Computed values

With HSE, we obtain for monoclinic Sn2Si3Ge3 in Pm, #6 (+2% uniaxial deformation along [001], cell otherwise fixed) a theoretical band gap of 0.40 eV.
With HSE, we obtain for orthorhombic KNa2P in Pmmn, #59 ((001) plane strained biaxially by +0.75%) a theoretical band gap of 0.87 eV.
With GGA-PBEsol, we obtain for monoclinic Ti2H in C2/m, #12 (remark: doubtful: it relaxed to a cell whose proportions differ from the given one's by over 8%) a theoretical band gap of 0.00 eV.
Calculations on tetragonal HfIr2In in I4/mmm, #139 with HISS yield a theoretical band gap of 0.00 eV.
Calculations on cubic ScAuGe in F-43m, #216 (uniaxial strain ε = +1.6% along [111]) with evGW0@r2SCAN yield a theoretical band gap of 0.34 eV.
With LDA, we obtain for SnIn4Te7 in P-3m1 (on the lattice of SnSb4Te7) a theoretical band gap of 0.00 eV.
Calculations on tetragonal BaAuGa2Al in I-4m2, #119 with GGA-PBEsol yield a theoretical band gap of 0.00 eV.
Calculations on orthorhombic Rb2K3NaO2Te in Pmm2, #25 with GGA-PBEsol yield a theoretical band gap of 0.64 eV.
With HSE06@PBE, we obtain for cubic CsCdCl3 in Pm-3m (+3% biaxial strain in the (001) plane) a theoretical band gap of 2.84 eV. In experiments on unstrained CsCdCl3 (P63/mmc), the optical gap is 4.75 eV (optical absorption).
Calculations on orthorhombic W2VSi2Ge in Cmmm, #65 with HSE yield a theoretical band gap of 0.00 eV.
Calculations on tetragonal HfNi2Si2 in I4/mmm, #139 (at a pressure of 15 GPa) with r2SCAN+rVV10 yield a theoretical band gap of 0.00 eV.
With HSE, we obtain for monoclinic Gd2Si2O7 in C2/m, #12 ((100) plane strained biaxially by -0.75%) a theoretical band gap of 6.26 eV.
With GGA-PBEsol, we obtain for tetragonal NbRuCo2 in P4/mmm, #123 (under +1.5% shear between [001] and [110]) a theoretical band gap of 0.00 eV.
With r2SCAN-L, we obtain for trigonal Ta2Os in P-3m1, #164 a theoretical band gap of 0.00 eV.
Calculations on HgAsP in R3m with HISS yield a theoretical band gap of 0.66 eV.
With HSE, we obtain for hexagonal Ta4SiC2Sb in P-6m2, #187 a theoretical band gap of 0.00 eV.